{"compound": "ZrOs2", "space_group": "P63/mmc", "method": "DFT-r2SCAN", "bulk modulus K [GPa]": 280}
{"compound": "Cu2ZnSnS4", "space_group": "I-4", "method": "DFT-r2SCAN", "bulk modulus K [GPa]": 77, "lab value": "bulk modulus = 74 GPa (ordered kesterite, 300 K, high-pressure powder XRD)"}
{"compound": "MgOsSn4", "space_group": "I4/mcm", "method": "DFT-r2SCAN", "bulk modulus K [GPa]": 90}
{"compound": "LaIrSn", "space_group": "#189", "method": "DFT-r2SCAN", "bulk modulus K [GPa]": 112}
{"compound": "AcBeGa", "space_group": "#194", "method": "DFT-r2SCAN", "bulk modulus K [GPa]": 59}
{"compound": "BaCo2Ge2", "space_group": "#139", "method": "DFT-r2SCAN", "bulk modulus K [GPa]": 72}
{"compound": "FeBe3", "space_group": "#139", "method": "DFT-r2SCAN", "bulk modulus K [GPa]": 131}
{"compound": "D022 TaPd3", "space_group": "I4/mmm", "method": "DFT-PBE", "bulk modulus K [GPa]": 211}
{"compound": "AgIn", "space_group": "#62", "method": "DFT-r2SCAN", "bulk modulus K [GPa]": 68}
{"compound": "β-disilver telluride", "system": "spin-paired calculation", "method": "r²SCAN+rVV10", "bulk modulus K [GPa]": 51, "lab value": "Ag2Te (monoclinic beta-Ag2Te, P21/c): bulk modulus = 66.48 GPa (powder, 300 K, high-pressure XRD)"}
{"compound": "Tl2TeCl6", "space_group": "#225", "method": "DFT-r2SCAN", "bulk modulus K [GPa]": 18}
{"compound": "CsNaCrO4", "space_group": "#173", "method": "r²SCAN+rVV10", "bulk modulus K [GPa]": 28}